First-principles data

According to revPBE, a CaYAsS(1 1 0) slab (P4/mmm) (film thickness 5.7 Å) (remark: doubtful: it includes the strain energy of another functional's geometry) has a surface formation energy of 0.5 J/m².

According to r2SCAN+D3(BJ), a sheet of Bi2Te3 (R-3m) (1 layer) (remark: doubtful: it includes the strain energy of another functional's geometry) has an enthalpy of formation of -0.2 eV per atom.

At the optB88-vdW level, Th (Fm-3m) shows a mean atomic volume of 32 A^3/atom. Measurements on it find a volume of 32.86 Å³/atom (diffraction).

According to DFT (PBE), LaYAl2O6 (P4/mmm) has a D_calc of 5.889 g/cm^3, a mean nearest-neighbour distance of 2.034 Å, a mean nearest-neighbour (NN) distance of lanthanum for a coordination number of 12 of 2.677 Å and a mean nearest-neighbour (NN) distance of yttrium for a coordination number of 12 of 2.644 Å.